Simulation summary

WC predicts that rhombohedral HgAsSe2 (R-3m) has a volume of 22.9 Å³ per atom.
DFT-r2SCAN gives ZrGeN2 (P4/mmm) a density of states within about 0.2 eV of the Fermi level of 0.359 states/eV per atom and a mean Fermi velocity of 7.150 10⁵ m/s.
DFT-PBEsol predicts that tetragonal BaSrHf2O6 (P4/mmm) (-1.6% biaxial strain in the (110) plane) has a mean electron effective mass of 0.44 electron masses.
r2SCAN+D3(BJ) predicts that orthorhombic As4S4TeSe (Imm2) has a longest distance from As to its first shell of neighbours of 2.492 Å.
SevenNet-0 (machine-learned potential) gives tetragonal BaPbNb2O6 (I4/mmm) a volume of 14.1 Å³ per atom.
DFT-PBE gives Hf2SnSiO8 (Cmm2) (-0.75% biaxial strain in the (010) plane) a lattice constant a of 6.566 Å, a lattice constant b of 6.683 Å, a lattice constant c of 6.173 Å, a density of 7.746 g/cm³, a mean distance to the nearest neighbour of 1.925 Å and a shortest distance from O to its first shell of neighbours of 1.815 Å.
DFT-r2SCAN predicts that KAu2BN2 (I4/mmm) has a density of 8.414 g/cm³, a mean distance to the nearest neighbour of 1.986 Å, a lattice constant a of 4.134 Å, a lattice constant c of 10.90 Å and a mean distance from the Au site to its 4 nearest neighbours of 2.489 Å.
DFT-PBE gives orthorhombic NbZr2O6 (Immm) a formation energy of -2.97 eV per atom.
DFT-PBEsol gives NaScZr2O6 (P4/mmm) a volume of 13.2 Å³ per atom.
DFT-r2SCAN predicts that VSn2S6 (P-3m1) has a calculated band gap of 0.00 eV.
DFT (LDA) gives hexagonal TaAsCl (P-6m2) (P-6m2 order with 0% unlike pairs) (remark: doubtful: it includes the strain energy of another functional's geometry) a formation energy of -0.65 eV per atom.
DFT-PBEsol gives trigonal KLiNb2Se4 (P-3m1) a hole mass (harmonic mean over directions) of 0.605 m_e.
DFT-PBEsol predicts that γ-stannous fluoride (P41212) (-1% biaxial strain in the (001) plane) has an energy relative to the unstrained cell of 0.984 meV/atom and a mean in-plane stress, positive in tension of -0.446 GPa.
Measurements on CuO (C2/c) find a volume of 9.85 Å³/atom (diffraction). SevenNet-0 (machine-learned potential) gives hexagonal cupric oxide (P63mc) a volume of 11.6 Å³ per atom.
DFT (LDA) predicts that a sheet of Sb2SeTe2 (+1.5% biaxial strain in its plane) has a lowest optical phonon at the zone centre (negative if imaginary) of 50.86 cm⁻¹.
DFT (LDA) predicts that trigonal VMo2S3Se3 (P3m1) (remark: doubtful: it includes the strain energy of another functional's geometry) has a formation energy of -0.90 eV per atom.
DFT-PBEsol predicts that rhombohedral Sc2Pt8AlSb (R3m) (at 3 GPa) has a lattice constant a of 5.229 Å, a lattice constant c of 25.82 Å, a density of 14.67 g/cm³, a mean distance to the nearest neighbour of 2.691 Å and a mean distance from the Al site to its 16 nearest neighbours of 3.092 Å.
PET-OMat-S (machine-learned potential) predicts that monoclinic NiCu5 (C2/m) has a volume of 11.6 Å³ per atom.
PET-OMat-S (machine-learned potential) gives tetragonal Cr3P (I-42m) a bulk modulus of 221 GPa.
SevenNet-l3i5 (machine-learned potential) predicts that Ga4O4TeSe (Cmmm) has a formation energy of -0.94 eV per atom.
r2SCAN+rVV10 gives orthorhombic GeBi2SeTe3 (Imm2) (remark: doubtful: the gap is so narrow that the bands may be crossed or inverted) a calculated band gap of 0.13 eV.
DFT-r2SCAN predicts that an atomically thin sheet of vanadyl molybdate (+1% uniaxial strain in its plane, at right angles to a shortest lattice vector) has an energy relative to the unstrained cell of -4.002 meV/atom and a uniaxial stress, positive in tension of 0.273 N/m.
DFT-PBE gives rhombohedral Cd2BiTaO6 (R-3) (-1% biaxial strain in the (0001) plane) a mean electron effective mass of 0.44 electron masses.
PBE+D3(BJ) gives rhombohedral Mg2GeHgO4 (R3m) a formation energy of -1.67 eV per atom.
DFT-PBE predicts that InGaTiAs3 (P3m1) has a formation energy of -0.23 eV per atom.
When ZrO2 (monoclinic, P21/c) is measured, the smallest direct gap is 5.3 eV (electron energy loss spectroscopy). RPBE predicts that cubic ZrO2 (Fm-3m) has a calculated smallest direct gap of 3.808 eV.
revTPSS predicts that monoclinic NbTi3O8 (C2/m) (+1.5% biaxial strain in the (001) plane) (remark: doubtful) has a density of states within about 0.4 eV of the Fermi level of 0.336 states/eV per atom and a spin polarisation near the Fermi level of 47.14 %.
DFT-PBE gives trigonal Al3PAs2 (P3m1) a lowest optical phonon at the zone centre (negative if imaginary) of 68.14 cm⁻¹.
PET-OMat-S (machine-learned potential) gives cubic TiV2 (Fd-3m) (+1.5% uniaxial strain along [111]) a volume of 15.0 Å³ per atom.
DFT (LDA) gives orthorhombic SiSn (Imm2) a volume of 25.7 Å³ per atom.
SevenNet-0 (machine-learned potential) gives cubic NiFe2 (Fm-3m) (remark: without LO-TO splitting) a highest zone-center phonon frequency of 242 cm⁻¹.
DFT-PBE gives hexagonal Ta4ZrN5 (P-6m2) (remark: doubtful: it includes the strain energy of another functional's geometry) a formation energy of -1.18 eV per atom.